First-principles data

formula  symmetry  method  result  experiment
vuagnatite (CaAlSiO4(OH))  -  DFT (r2SCAN)  volume per atom 9.5 Å³/atom  volume 9.51 Å³/atom (diffraction)
As3 La1 Mg3  P6_3/mmc  r2SCAN+rVV10  ratio of bulk to shear moduli (K/G) 1.70; compressional wave velocity 5.07 km/s; sound velocity v_T (shear mode) 2.91 km/s; average sound velocity 3.24 km/s; Θ_D 328 K; minimum lattice thermal conductivity 0.70 W m-1 K-1  -
MnFe2Rh3  P4/mmm  r2SCAN + spin-orbit coupling  magnetocrystalline anisotropy coefficient -0.18 MJ/m³; magnetic anisotropy ΔE -0.030 meV per magnetic atom; spin-only magnetisation 1.96 T  -
Ga4 La1 Y3  P4/mmm  DFT (r2SCAN)  La 5d electron count per atom (filled states) 2.4; normalized first moment of the occupied La 5d projected density of states about E_F -2.21 eV; La 4f electron count per atom (filled states) 0.2; normalized first moment of the occupied La 4f projected density of states about E_F -1.20 eV; Y 4d electron count per atom (filled states) 2.0; normalized first moment of the occupied Y 4d projected density of states about E_F -2.18 eV  -